Simulation summary

Mg2MnTcN4 (P2) by HSE06 hybrid DFT → calculated band gap 1.02 eV
Cs3Ca2Cl6 (I4/mmm) by r2SCAN+rVV10 → hole mass (in the ab plane) 16 m_e, hole mass (along c) 37 m_e
MoMnIr2 (P4/mmm) by r2SCAN meta-GGA → field gradient Vzz (Mo) -0.42 ×10²¹ V/m², quadrupole coupling size (Mo) 0.222 MHz, highest NQR line (Mo) 0.067 MHz
HfZrO4 (P-1), interstitial O, in the growth that favours it most by r2SCAN with HSE06 band edges → formation energy with Fermi level at valence band top (charge +2) 0.89 eV
rhombohedral LaAlO3 (R-3c), vacancy–F complex (V_O–F_O) by HSE06 hybrid DFT → binding energy (positive if they attract) (Fermi level at the valence band's top) -0.31 eV, binding energy (positive if they attract) (Fermi level at mid-gap) -0.31 eV, binding energy (positive if they attract) (Fermi level at the conduction band's bottom) -0.07 eV, binding energy (positive if they attract) (between neutral defects) -0.07 eV
Sc2Co3Al (R-3m) by r2SCAN meta-GGA → slowest magnon speed 5.1 km/s
Hf6AuAl2 (P-62m) by r2SCAN meta-GGA → field gradient Vzz (Au) 44.1 ×10²¹ V/m², field gradient's asymmetry (Au) 0.00, quadrupole coupling size (Au) 583 MHz, highest NQR line (Au) 292 MHz
monoclinic HfO2 (P21/c), Ba on Hf's site next to C on O's site by HSE06 hybrid DFT (remark: Ba_Hf–C_O(-2) is lower with its parts further apart) → transition level above valence band (-2/-4) 4.55 eV, transition level below conduction band (-2/-4) 1.17 eV
CuAuF6 (P2_1/c) by r2SCAN+U → field gradient Vzz (Au) -16.6 ×10²¹ V/m², field gradient's asymmetry (Au) 0.08
Ti2Ag (I4/mmm) by r2SCAN0 → formation energy 0.03 eV/atom; vs measured: formation enthalpy -6.901 kJ/mol (powder, direct synthesis calorimetry)
Mg2FeIr5Si2 (P4/mbm) by r2SCAN meta-GGA → field gradient's asymmetry (Si) 0.69
Al3O3(PO4) (R3m) by r2SCAN meta-GGA → hole polaron mass 13 m_e